Simulation summary

Crystal	Space group	System	measured	Theory	Result
WSeTe	-	two-dimensional crystal, two layers, parallel, Te over a hollow	-	PBE+D3(BJ)	a 3.389 Å; average nearest-neighbor distance ⟨dNN⟩ 2.603 Å; thickness d from the bottommost to the topmost atom 10.13 Å; center-to-center interlayer distance 6.621 Å
La2SbF2Cl	P4mm	-	-	PBE	a 4.365 Å; c-axis length 7.121 Å; density 5.789 g/cm³; average nearest-neighbor distance ⟨dNN⟩ 2.754 Å; average nearest-neighbor distance around Cl (CN = 9) 3.143 Å
TiPt2NiSi4	Pm	-	-	PBE	a 5.511 Å; unit-cell parameter b 3.507 Å; c-axis length 6.123 Å; density 8.546 g/cm³; average nearest-neighbor distance ⟨dNN⟩ 2.428 Å; angle β between the conventional lattice vectors a and c 90.82 deg
ordered GaSe0.5S0.5	-	two-dimensional crystal, two layers, turned 180°, Se over Ga	-	PBE+D3(BJ)	a 3.692 Å; average nearest-neighbor distance ⟨dNN⟩ 2.419 Å; thickness d from the bottommost to the topmost atom 12.63 Å; center-to-center interlayer distance 7.879 Å
HfSTe	-	two-dimensional crystal, two layers, turned 180°, S over S	-	PBE+D3(BJ)	a 3.753 Å; average nearest-neighbor distance ⟨dNN⟩ 2.653 Å; thickness d from the bottommost to the topmost atom 9.577 Å; center-to-center interlayer distance 6.349 Å
zinc-blende GaAs	F-43m	-	a = 5.6 Å, density 5.3165 g/cm³ (300 K)	PBE	a 5.745 Å; density 5.067 g/cm³; average nearest-neighbor distance ⟨dNN⟩ 2.488 Å; average nearest-neighbor distance around As (CN = 4) 2.488 Å
GaS	-	two-dimensional crystal, two layers, turned 180°, S over Ga	-	PBE+D3(BJ)	a 3.605 Å; average nearest-neighbor distance ⟨dNN⟩ 2.356 Å; thickness d from the bottommost to the topmost atom 12.43 Å; center-to-center interlayer distance 7.763 Å
CaSrNCl	R3m	-	-	PBE	a 3.783 Å; c-axis length 20.66 Å; density 3.446 g/cm³; average nearest-neighbor distance ⟨dNN⟩ 2.644 Å; average nearest-neighbor distance around Sr (CN = 3) 2.582 Å
PdTeSe	P3m1	-	-	PBEsol	a 3.901 Å; c-axis length 4.867 Å; density 8.104 g/cm³; average nearest-neighbor distance ⟨dNN⟩ 2.599 Å; average nearest-neighbor distance around Pd (CN = 6) 2.612 Å
TaS2	-	sheet, two layers, turned 180°, S over Ta	-	PBE+D3(BJ)	a 3.307 Å; average nearest-neighbor distance ⟨dNN⟩ 2.470 Å; thickness d from the bottommost to the topmost atom 9.178 Å; center-to-center interlayer distance 6.035 Å
ZrSSe	-	sheet, two layers, parallel, S over Zr	-	PBE+D3(BJ)	a 3.691 Å; average nearest-neighbor distance ⟨dNN⟩ 2.598 Å; thickness d from the bottommost to the topmost atom 9.113 Å; center-to-center interlayer distance 6.064 Å
ordered ZnS0.5Se0.5	Pmc2_1	-	-	PBE	a 3.942 Å; unit-cell parameter b 6.830 Å; c-axis length 6.469 Å; density 4.610 g/cm³; average nearest-neighbor distance ⟨dNN⟩ 2.389 Å; average nearest-neighbor distance around Zn (CN = 4) 2.419 Å
BiSbSe3	-	two-dimensional crystal, two layers, turned 180°, Se over Sb	-	r2SCAN+D3(BJ)	a 4.073 Å; average nearest-neighbor distance ⟨dNN⟩ 2.854 Å; thickness d from the bottommost to the topmost atom 16.74 Å; center-to-center interlayer distance 9.808 Å
rock-salt HfN	Fm-3m	-	a = 4.52 Å (experimental value quoted from Structure Reports), density 13.8 g/cm³ (NaCl type, X-ray density)	PBE	a 4.548 Å; density 13.59 g/cm³; average nearest-neighbor distance ⟨dNN⟩ 2.274 Å; average nearest-neighbor distance around Hf (CN = 6) 2.274 Å
Tl2PbGeTe2	-	two-dimensional crystal, two layers, turned 180°, Te over Te	-	PBE+D3(BJ)	a 4.461 Å; average nearest-neighbor distance ⟨dNN⟩ 2.813 Å; thickness d from the bottommost to the topmost atom 22.38 Å; center-to-center interlayer distance 13.09 Å
Si3H	-	two-dimensional crystal, two layers, parallel, H over a hollow	-	rev-vdW-DF2	a 3.851 Å; thickness d from the bottommost to the topmost atom 21.36 Å; center-to-center interlayer distance 11.25 Å